Computed values

DFT (LDA) run on Cs3La3Te5S (Cm) (remark: doubtful: it includes the strain energy of another functional's geometry) finished: enthalpy of formation = -1.51 eV atom⁻¹
r²SCAN+D3(BJ) run on 3R-NbS2 (R3m), -1% biaxial strain in the (0001) plane finished: out-of-plane strain ε⊥ for the (0001) orientation = 0.256 %
DFT-PBEsol run on LiNaAg₂Se₂ (P3̄m1, trigonal) finished: average volume per atom = 19.9 A^3/atom
DFT (r2SCAN) run on Hg₂Zn₃SSe₄ (R3m, rhombohedral) finished: wavenumber of the lowest-lying optical phonon at the Brillouin zone centre (negative if imaginary) = 15.71 cm^-1
WC run on Mg3ZnS4 (R-3m) finished: theoretical min. direct gap = 2.127 eV
rVV10 run on Ag₂ZrCl₆ (R3̄, rhombohedral), (0001) plane strained biaxially by -2% (remark: without LO-TO splitting) finished: highest-frequency Γ mode without LO–TO splitting = 315 cm^-1
vdW-DF-cx run on Zr₃GeO₈ (Pmmm, orthorhombic) finished: average volume per atom = 12.1 A^3/atom [measured: Zr3GeO8 (I-42m): volume = 10.91 Å³/atom (diffraction)]
PET-OMat-S (machine-learned potential) run on Nb₂VAu₉ (P3̄m1, trigonal) finished: G_VRH = 19.77 GPa, E_VRH = 56.73 GPa, highest phonon frequency at q = 0 for the cell used in the calculation = 178.0 cm^-1, VRH Poisson's ratio = 0.435, polycrystalline P-wave velocity = 3.332 km s⁻¹, transverse elastic wave velocity in the polycrystal = 1.131 km s⁻¹
DFT (LDA) run on Ca₂La₄Sn₂CN (I4/mmm, tetragonal) finished: density of states N(E) averaged over approximately EF ± 0.4 eV = 0.351 states/eV per atom
DFT-PBEsol run on La2CoRh2Ni (C2/m), +1.6% uniaxial strain along [010] finished: density of states N(E) averaged over approximately EF ± 0.2 eV = 0.786 states/eV per atom, ΔE vs. the undeformed cell = 1.611 meV/atom, applied uniaxial stress (σ > 0 for tension) = 1.878 GPa
HSE06+D3(BJ) run on As4O2Se3S (P1) finished: electron effective mass = 0.19 mₑ
DFT-PBEsol run on YInSe₂ (R3̄m, rhombohedral) (remark: doubtful) finished: static εr = 27.8
TASK run on BeCdSnSiP₄ (I4̄, tetragonal) finished: hole conductivity effective mass (directional harmonic mean) = 0.279 mₑ
DFT (r2SCAN) run on CdMg₃ZnSTe₄ (Cm, monoclinic) finished: enthalpy of formation = -0.93 eV atom⁻¹
DFT (LDA) run on LiCdCl₃ (Pm3̄m, cubic) finished: hole conductivity effective mass (directional harmonic mean) = 0.503 mₑ
DFT (r2SCAN) run on NiCo2Sn2 (P3m1) finished: mass density = 9.101 g/cm^3, mean nearest-neighbour distance = 2.463 Å, a = 4.148 Å, lattice parameter c = 5.068 Å, average first-shell bond length around the Sn site = 2.634 Å
AM05 run on La₂PtAu (R3̄m, rhombohedral) finished: density of states N(E) averaged over approximately EF ± 0.2 eV = 0.577 states/eV per atom, avg. Fermi velocity vF = 4.954 10⁵ m/s
DFT (r2SCAN) run on Ba₃CuN₂O (P4/mmm, tetragonal) finished: mass density = 5.779 g/cm^3, mean nearest-neighbour distance = 2.311 Å, a = 4.022 Å, lattice parameter c = 9.231 Å, Cu-site bond length averaged over the 2 nearest neighbours = 1.790 Å
PET-OMat-S (machine-learned potential) run on NaAgAu₂Se₂ (C2/m, monoclinic) (remark: without LO-TO splitting) finished: highest-frequency Γ mode without LO–TO splitting = 233 cm^-1
DFT (r2SCAN) run on RaPbSe2 (R-3m) finished: wavenumber of the lowest-lying optical phonon at the Brillouin zone centre (negative if imaginary) = 30.98 cm^-1, relative permittivity εr (electronic contribution, averaged over directions) = 7.476, orientationally averaged refractive index in the long-wavelength limit = 2.734
DFT-PBEsol run on Cu₂GeS₂Se (Imm2, orthorhombic) finished: average volume per atom = 19.0 A^3/atom
DFT-PBEsol run on AgHfSb (P4/nmm, tetragonal) finished: wavenumber of the lowest-lying optical phonon at the Brillouin zone centre (negative if imaginary) = 66.58 cm^-1
hybrid DFT (HSE06) run on ordered Hf₀.₅Ti₀.₅W₃ (Cmmm, orthorhombic) finished: theoretical bandgap = 0.00 eV
DFT (r2SCAN) run on Pb₂Si₃ (C2/m, monoclinic) finished: Pb-site bond length averaged over the 4 nearest neighbours = 2.766 Å
DFT (LDA) run on Ti₂BiSbAs₂ (Cm, monoclinic) finished: theoretical bandgap = 0.00 eV
DFT-PBEsol run on CsRbK₂OI₂ (I4mm, tetragonal) finished: wavenumber of the lowest-lying optical phonon at the Brillouin zone centre (negative if imaginary) = 33.45 cm^-1, relative permittivity εr (electronic contribution, averaged over directions) = 3.123, orientationally averaged refractive index in the long-wavelength limit = 1.767
DFT (r2SCAN) run on chalcopyrite LiInTe₂, (110) plane strained biaxially by +1.6% finished: ΔE vs. the undeformed cell = 2.576 meV/atom, mean in-plane normal stress in the tension-positive convention = 0.764 GPa
DFT (r2SCAN) run on ordered Mg₀.₅Zn₀.₅Te (P3m1, trigonal) finished: a = 4.431 Å, lattice parameter c = 7.324 Å, mass density = 4.599 g/cm^3, mean nearest-neighbour distance = 2.690 Å
WC run on SrYGa2 (Amm2) (remark: doubtful: the average over energy may be far from the value at the Fermi level itself, and can even change the other way) finished: density of states N(E) averaged over approximately EF ± 0.2 eV = 0.733 states/eV per atom
SevenNet-0 (machine-learned potential) run on Mg₆Zn₂N (P4/mmm, tetragonal) finished: wavenumber of the lowest-lying optical phonon at the Brillouin zone centre (negative if imaginary) = 71.74 cm^-1
r²SCAN+D3(BJ) run on BaSr2SnO (P4/mmm) finished: theoretical bandgap = 0.00 eV
DFT (r2SCAN) run on WTaGeSi₃ (Cm, monoclinic) finished: enthalpy of formation = -0.25 eV atom⁻¹